DFT results

compound; symmetry; case; theory; remark; result; observed
GaAlN2; R3m; +1% uniaxial strain along [1-100]; DFT (PBEsol); -; volume 11.0 Å³/atom; -
C; Fd-3m; at 12 GPa; DFT (PBEsol); without LO-TO splitting; top optical phonon 1339 cm-1; C (diamond, Fd-3m) at ambient pressure: highest zone-centre phonon 1332 cm⁻¹ (single crystal, Raman)
ordered Ga0.5Al0.5P; P3m1; -2% uniaxial strain along [0001]; DFT (PBE); -; "energy relative to the unstrained cell 4.245 meV/atom; uniaxial stress, positive in tension -3.255 GPa"; -
rock-salt ZrC; Fm-3m; +0.75% biaxial strain in the (001) plane; r2SCAN meta-GGA; -; "energy relative to the unstrained cell 2.379 meV/atom; mean in-plane stress, positive in tension 3.812 GPa"; -
Pt3Pd; Pm-3m; -; rSCAN; doubtful: it includes the strain energy of another functional's geometry; energy of formation -0.03 eV/atom; -
HgGaO2; P63/mmc; -; DFT (PBEsol); -; "elastic constant C33 305.6 GPa; elastic constant C44 13.78 GPa; Poisson's ratio (Hill average) 0.357"; -
TaRuAl2; I-4m2; -; SevenNet-0 (machine-learned potential); -; "elastic constant C11 196.2 GPa; elastic constant C12 198.8 GPa; elastic constant C13 167.4 GPa; elastic constant C33 210.9 GPa; elastic constant C44 30.61 GPa"; -
3R-GaAgO2; -; -; DFT (PBEsol); -; bulk modulus 156 GPa; bulk modulus 172 GPa (delafossite, powder, high-pressure X-ray diffraction)